Compound  Symmetry  System  Method  Remark  High-frequency relative permittivity  observed
BT4  Pmmn, #59  -  BLYP  -  5.62  -
1T-zirconium(IV) sulfide  P-3m1, #164  r2SCAN+rVV10 optimized structure  r²SCAN  -  8.09  electronic permittivity = 9.23 (CdI2 type, in the basal plane, 298 K, infrared reflectance)
lead monoxide  P4/nmm, #129  -  revPBE  it relaxed far from the starting structure  3.25  -
barium zinc diphosphate  P-1, #2  -  RPBE  -  2.76  -
lithium gallium oxide  Pna21, #33  r2SCAN-optimized structure  r2SCAN with independent particles and G0W0's gap  -  2.79  electronic permittivity = 3.03 (along a, by spectroscopic ellipsometry)
3C-carborundum  -  -  LDA  -  6.92  electronic permittivity = 6.52
corundum-type Co4Nb2O9  -  -  PBE+U  -  5.74  -
Bi12GeO20  I23  -  HSE06+D3  -  5.44  -
BeAlSiO4(OH)  P21/c  -  RPBE  -  2.85  -
beta-dimagnesium silicide  -  -  HSE  -  12.9  electronic permittivity = 13.3
γ-cuprous iodide  F-43m, #216  -  revPBE  -  6.11  electronic permittivity = 5.5 (zincblende)
ZnWO4  P2/c  -  PBE+D3  -  5.28  -
Ca3Al2Si3O12  Ia-3d  on the r2SCAN+D4 structure  r²SCAN  -  3.05  -
rock-salt rubidium fluoride  -  structure relaxed with r2SCAN+D4  r²SCAN  -  2.04  electronic permittivity = 1.9 (table mostly at 300 K)
rutile MgF2  P42/mnm  on the r2SCAN structure  HSE  on the structure from r²SCAN  1.92  electronic permittivity = 1.9 (rutile)
scheelite-type sodium metaperiodate  -  -  RPBE  -  2.75  -